r2SCAN+rVV10 predicts that BiCuS2 (Cmc21) has a V/N of 21.9 A^3/atom. Measurements on BiCuS2 (Pnma) find a volume of 21.85 Å³/atom (diffraction).